Calculated properties

## Mg3CdZn2Te6 [P3m1]
MACE-MPA-0+D3(BJ) (machine-learned potential) results
GH: 13.94 GPa
VRH Young's modulus: 37.90 GPa
elastic constant C11: 68.05 GPa
elastic constant C12: 35.08 GPa
elastic constant C13: 30.33 GPa
elastic constant C33: 76.12 GPa

## Cd2Hg2Se3Te [Pm]
MACE-MPA-0 (machine-learned potential) results
GH: 12.92 GPa
VRH Young's modulus: 34.77 GPa

## FeAuNi2 [R-3m]
SevenNet-0 (machine-learned potential) results
GH: 25.89 GPa
VRH Young's modulus: 73.05 GPa
elastic constant C11: 222.2 GPa
elastic constant C12: 151.5 GPa
elastic constant C13: 83.62 GPa
elastic constant C33: 176.2 GPa

## Sn2GeSiO8 [C2]
PBEsol results
GH: 12.66 GPa
VRH Young's modulus: 25.17 GPa

## ScF3 [Pm-3m]
PET-OMAD-S (machine-learned potential) results
GH: 41.97 GPa
VRH Young's modulus: 109.5 GPa
elastic constant C11: 245.9 GPa
elastic constant C12: 16.74 GPa
elastic constant C44: 18.08 GPa
Poisson's ratio νH in the Hill approximation: 0.304

## Sn2P [I41/amd]
MACE-MPA-0 (machine-learned potential) results
GH: 21.36 GPa
VRH Young's modulus: 56.19 GPa
elastic constant C11: 110.2 GPa
elastic constant C12: 13.84 GPa
elastic constant C13: 27.69 GPa
elastic constant C33: 97.22 GPa

## PbSi7 [Pm]
PBEsol results
GH: 42.74 GPa
VRH Young's modulus: 108.6 GPa
Poisson's ratio νH in the Hill approximation: 0.271
longitudinal sound speed in the polycrystalline material: 5.961 km/s
S-wave velocity of the polycrystalline material: 3.343 km/s
elastic-constant Debye temperature TD: 395.8 K

## HfPtSe4 [P2/m]
PBE+D3(BJ) results
GH: 22.84 GPa
VRH Young's modulus: 57.42 GPa

## wurtzite AlSb
PBE results
GH: 28.18 GPa
VRH Young's modulus: 71.05 GPa
elastic constant C11: 91.00 GPa
elastic constant C12: 33.14 GPa
elastic constant C13: 23.17 GPa
experimental value: AlSb (F-43m): shear modulus = 31.9 GPa; AlSb (zincblende, F-43m): Young's modulus = 79.4 GPa (isotropic polycrystal average)

## In3PAs2 [Imm2]
SevenNet-0 (machine-learned potential) results
GH: 19.56 GPa
VRH Young's modulus: 51.44 GPa
Poisson's ratio νH in the Hill approximation: 0.315
Vickers hardness (empirical model): 2.954 GPa
longitudinal sound speed in the polycrystalline material: 3.756 km/s
S-wave velocity of the polycrystalline material: 1.953 km/s

## WMo7Ir5Pt3 [Pm]
MACE-MPA-0 (machine-learned potential) results
GH: 161.0 GPa
VRH Young's modulus: 414.0 GPa
Poisson's ratio νH in the Hill approximation: 0.286
longitudinal sound speed in the polycrystalline material: 5.688 km/s
S-wave velocity of the polycrystalline material: 3.114 km/s
elastic-constant Debye temperature TD: 419.0 K

## PbGeO4 [Cmmm]
SevenNet-0+D3(BJ) (machine-learned potential) results
remark: doubtful: the cell is unstable against strain in DFT
GH: 62.13 GPa
VRH Young's modulus: 165.5 GPa
Poisson's ratio νH in the Hill approximation: 0.332
longitudinal sound speed in the polycrystalline material: 5.546 km/s
S-wave velocity of the polycrystalline material: 2.782 km/s
elastic-constant Debye temperature TD: 407.4 K

## Ru3Nb2N5 [R-3m]
PET-OMat-S (machine-learned potential) results
GH: 66.87 GPa
VRH Young's modulus: 186.1 GPa
elastic constant C11: 441.0 GPa
elastic constant C12: 225.9 GPa
elastic constant C13: 240.5 GPa
elastic constant C33: 317.7 GPa

## ordered Cd0.8Hg0.2Se [P63mc]
Stillinger-Weber (force field) results
GH: 28.40 GPa
VRH Young's modulus: 72.32 GPa
energy measured from that of the P3m1 ordering with an unlike-pair fraction of 20%: -0.002 meV/atom
Poisson's ratio νH in the Hill approximation: 0.273
longitudinal sound speed in the polycrystalline material: 3.817 km/s
S-wave velocity of the polycrystalline material: 2.132 km/s

## Sr4SbNbO8 [C2/m]
SevenNet-l3i5 (machine-learned potential) results
GH: 40.39 GPa
VRH Young's modulus: 103.8 GPa

## Hg3P2 [Pn-3m]
SevenNet-0 (machine-learned potential) results
GH: 2.47 GPa
VRH Young's modulus: 7.31 GPa
elastic constant C11: 60.79 GPa
elastic constant C12: 45.29 GPa
elastic constant C44: 0.86 GPa
Poisson's ratio νH in the Hill approximation: 0.476

## YSc2Ga2N5 [R-3m]
MACE-MPA-0 (machine-learned potential) results
GH: 82.50 GPa
VRH Young's modulus: 215.0 GPa
elastic constant C11: 331.8 GPa
elastic constant C12: 129.9 GPa
elastic constant C13: 91.28 GPa
elastic constant C33: 351.0 GPa

## VMnO4 [Cmmm]
SevenNet-0 (machine-learned potential) results
GH: 57.63 GPa
VRH Young's modulus: 153.3 GPa

## NbSiC2 [R3m]
PET-OMAD-S (machine-learned potential) results
GH: 77.64 GPa
VRH Young's modulus: 205.8 GPa
elastic constant C11: 330.4 GPa
elastic constant C12: 103.3 GPa
elastic constant C13: 133.6 GPa
elastic constant C33: 373.4 GPa

## ordered Sn0.5Ge0.5 [P63mc]
PBEsol results
GH: 31.64 GPa
VRH Young's modulus: 79.18 GPa
relative total energy (P-3m1 phase taken as zero): -79.91 meV/atom
Poisson's ratio νH in the Hill approximation: 0.251
Vickers hardness (empirical model): 4.778 GPa
longitudinal sound speed in the polycrystalline material: 4.133 km/s

## C2Si [P3m1]
PBEsol results
GH: 206.5 GPa
VRH Young's modulus: 485.2 GPa
elastic constant C11: 512.3 GPa
elastic constant C12: 126.1 GPa
elastic constant C13: 70.99 GPa

## RuAl [P213], on the lattice of RuSi
PET-MAD-S 1.6 (machine-learned potential) results
GH: 99.06 GPa
VRH Young's modulus: 258.6 GPa
elastic constant C11: 356.8 GPa
elastic constant C12: 153.9 GPa
elastic constant C44: 97.50 GPa
Poisson's ratio νH in the Hill approximation: 0.305
experimental value: unstrained RuAl (Pm-3m): shear modulus = 106 GPa (polycrystal, experimental column of Table 8), Poisson's ratio = 0.28 (polycrystal, experimental column of Table 8); unstrained RuAl (B2, Pm-3m): Young's modulus = 267 GPa

## In2BNAs2 [P3m1]
PET-MAD-S 1.6 (machine-learned potential) results
GH: 31.79 GPa
VRH Young's modulus: 84.30 GPa
elastic constant C11: 113.4 GPa
elastic constant C12: 45.72 GPa
elastic constant C13: 60.59 GPa
elastic constant C33: 196.3 GPa

## WMoN2 [Pmm2]
PET-OMat-S (machine-learned potential) results
GH: 133.2 GPa
VRH Young's modulus: 355.1 GPa

## VBr2 [P-3m1], using the VI2 cell parameters
PET-OMat-S+D3(BJ) (machine-learned potential) results
GH: 7.98 GPa
VRH Young's modulus: 16.80 GPa
elastic constant C11: 45.90 GPa
elastic constant C12: 4.16 GPa
elastic constant C13: -0.60 GPa
elastic constant C33: 1.64 GPa

## TaNbW2 [C2/m]
PET-OMat-S (machine-learned potential) results
GH: 66.74 GPa
VRH Young's modulus: 182.8 GPa
Poisson's ratio νH in the Hill approximation: 0.370
longitudinal sound speed in the polycrystalline material: 4.550 km/s
S-wave velocity of the polycrystalline material: 2.069 km/s
elastic-constant Debye temperature TD: 269.6 K

## hexagonal BN
LDA results
GH: 97.55 GPa
VRH Young's modulus: 239.7 GPa
relative total energy (P-6m2 phase taken as zero): 2.14 meV/atom
experimental value: Young's modulus = 85.91 GPa (hexagonal, ceramic, 296 K, hot-pressed, anisotropic, parallel direction); BN (zincblende, F-43m): shear modulus = 399 GPa (single crystal, Brillouin scattering)

## ordered Cd0.5Hg0.5Se0.25Te0.75 [Pm]
SevenNet-0 (machine-learned potential) results
GH: 9.56 GPa
VRH Young's modulus: 26.34 GPa

## pyrite-type TiO2
GFN1-xTB (tight binding) results
GH: 65.16 GPa
VRH Young's modulus: 171.8 GPa
elastic constant C11: 221.6 GPa
elastic constant C12: 125.5 GPa
elastic constant C44: 79.89 GPa
Poisson's ratio νH in the Hill approximation: 0.318
experimental value: TiO2 (P42/mnm): Poisson's ratio = 0.28 (296 K, purity 99.6%, sample density 4.01 g/cm3); TiO2 (phase not stated): shear modulus = 112 GPa; TiO2 (tetragonal): Young's modulus = 283 GPa

## TaP [Fm-3m]
MACE-MPA-0 (machine-learned potential) results
GH: 93.41 GPa
VRH Young's modulus: 243.8 GPa
elastic constant C11: 538.4 GPa
elastic constant C12: 43.29 GPa
elastic constant C44: 41.84 GPa
Poisson's ratio νH in the Hill approximation: 0.305

## InGaAl2P4 [P3m1]
LDA results
GH: 43.08 GPa
VRH Young's modulus: 110.3 GPa
elastic constant C11: 145.9 GPa
elastic constant C12: 57.38 GPa
elastic constant C13: 43.25 GPa

## TiNb2Si6 [C222]
PET-OMat-S (machine-learned potential) results
GH: 117.7 GPa
VRH Young's modulus: 283.9 GPa
Poisson's ratio νH in the Hill approximation: 0.206
longitudinal sound speed in the polycrystalline material: 7.912 km/s
S-wave velocity of the polycrystalline material: 4.813 km/s
elastic-constant Debye temperature TD: 647.6 K